{"compound": "trigonal Ta1 Ti2 W3", "space_group": "P3m1, No. 156", "method": "r2SCAN", "density of states within about 0.2 eV of the Fermi level [states/eV per atom]": 0.962}
{"compound": "W3MoSi8", "space_group": "Cmmm", "system": "(010) surface, 3.9 Å film", "method": "PBE", "surface energy [J/m2]": 2.3}
{"compound": "cubic aluminum", "space_group": "Fm-3m, No. 225", "system": "substitutional cadmium dopant, 1.85% Cd doping", "method": "r2SCAN", "mean distance from the doped site to its 12 nearest neighbours [Å]": 2.877, "change in volume per atom [%]": 0.833}
{"compound": "hexagonal BaTiO3", "space_group": "P63/mmc", "system": "In substituting for Ti (site 2 of 2), 1 in 6", "method": "LDA", "remark": "doubtful: the moment doesn't fit the electron count, so bands are partly filled on this k-mesh", "calculated widest gap near the Fermi level [eV]": 1.968, "calculated gap between filled and empty levels [eV]": 0.000, "experiment": "undoped BaTiO3 (tetragonal, P4mm): band gap 3.3 eV"}
{"compound": "wurtzite boron nitride (10-10)", "system": "t_film = 6.6 Å", "method": "HSE06", "electron affinity [eV]": 0.9, "experiment": "BN (cubic, F-43m): electron affinity -0.3 eV"}
{"compound": "trigonal S1 Se1 W1", "space_group": "P-3m1, No. 164", "system": "two-dimensional structure, 2 layers thick", "method": "LDA", "calculated band gap [eV]": 1.1, "experiment": "S1 Se1 W1 (P3m1): optical gap 1.9 eV (film, 1 layer, 0 K, photoluminescence)"}
{"compound": "spinel cadmium aluminate", "system": "neutral hydrogen in an interstitial position, 28-atom supercell, referenced to the pure elements", "method": "PBEsol+D3(BJ)", "remark": "doubtful: it includes the strain energy of another functional's geometry", "formation energy [eV]": 2.1}
{"compound": "CsNiCl3-type cesium cadmium bromide (10-10)", "system": "t_film = 20.5 Å", "method": "PET-MAD-S 1.6 (machine-learned potential)", "surface energy [J/m2]": 0.1}
{"compound": "orthorhombic ordered Ta0.5Nb0.5P (100)", "space_group": "Imm2, No. 44", "system": "t_film = 8.3 Å", "method": "PBEsol", "mean distance to the nearest neighbour [Å]": 2.458, "distance between the film's outermost nuclei [Å]": 6.620, "shortest distance between two atoms [Å]": 2.373}
{"compound": "monoclinic Mg4 O7 Zn3", "space_group": "C2/m, No. 12", "system": "neutral vacancy on the zinc sublattice (site 2 of 2), 56-atom supercell, referenced to the pure elements", "method": "PBE", "formation energy [eV]": 3.9}
{"compound": "S2 Se2 Sn1 Ti1", "system": "two-dimensional structure", "method": "PBEsol", "density of states within about 0.4 eV of the Fermi level [states/eV per atom]": 0.272}
{"compound": "trigonal ordered PtS0.6Se1.4", "space_group": "P3m1, No. 156", "system": "bromine-on-selenium substitution (site 5 of 7), 14.3% Br doping", "method": "rev-vdW-DF2", "lattice constant a [Å]": 3.718, "lattice constant c [Å]": 25.27, "mean distance from the doped site to its 3 nearest neighbours [Å]": 2.749, "change in volume per atom [%]": 1.663}
{"compound": "SiGe2N4", "space_group": "I-42d", "method": "HSE03", "calculated widest gap near the Fermi level [eV]": 3.943, "calculated gap between filled and empty levels [eV]": 3.943}
{"compound": "trigonal Al2 C1 N1 Ti4 (10-10)", "space_group": "P-3m1, No. 164", "system": "t_film = 10.5 Å", "method": "PBEsol", "work function [eV]": 3.2}
{"compound": "tetragonal La1 Ru2 Si2", "space_group": "I4/mmm, No. 139", "system": "neutral silicon on the ruthenium site, 25-atom host supercell", "method": "PBE", "density of states within about 0.4 eV of the Fermi level [states/eV per atom]": 0.580}
{"compound": "RuAl", "system": "(110) film, about 11 Å thick, with Ti for the outermost Al", "method": "r2SCAN+SOC", "density of states within about 0.2 eV of the Fermi level [states/eV per atom]": 0.677}
{"compound": "rhombohedral Bi1 La1 O3", "space_group": "R3c, No. 161", "system": "germanium-on-bismuth substitution, substitution level 1/6", "method": "PBE", "remark": "doubtful: it includes the strain energy of another functional's geometry", "substitution energy [eV]": 1.2}
{"compound": "trigonal Al1 B1 N2 (11-20)", "space_group": "P3m1, No. 156", "system": "t_film = 7.1 Å", "method": "PBE", "ionization energy [eV]": 5.0}
{"compound": "CsInSe3", "space_group": "P21/c", "system": "(010) surface, 11.8 Å film", "method": "PBEsol", "electron affinity [eV]": 3.1}
{"compound": "cubic Co1 Si1 V1 (110)", "space_group": "F-43m, No. 216", "system": "t_film = 9.5 Å", "method": "PET-OMat-S (machine-learned potential)", "surface energy [J/m2]": 2.5}
{"compound": "rhombohedral ordered Cd0.5Zn0.5Se0.5Te0.5 (11-20)", "space_group": "R3m, No. 160", "system": "t_film = 6.4 Å", "method": "WC", "remark": "doubtful: it includes the strain energy of another functional's geometry", "surface energy [J/m2]": 0.3}
{"compound": "trigonal As2 K2 S6 Sn1", "space_group": "P-3, No. 147", "method": "PBEsol", "remark": "doubtful: it includes the strain energy of another functional's geometry", "formation energy [eV/atom]": -0.6}
{"compound": "monoclinic ordered TiSi0.5Ge0.5", "space_group": "P2/m, No. 10", "system": "neutral vacancy on the silicon sublattice, biaxial ε∥ = +1.5%, (001) plane in the ordered lattice's basis, cell size 24 atoms, μi at pure-element values", "method": "PET-OMat-S (machine-learned potential)", "formation energy [eV]": 2.0}
{"compound": "TiCr2Si6", "space_group": "C222", "system": "(001) surface, 6.3 Å film", "method": "LDA", "remark": "doubtful", "work function [eV]": 4.6}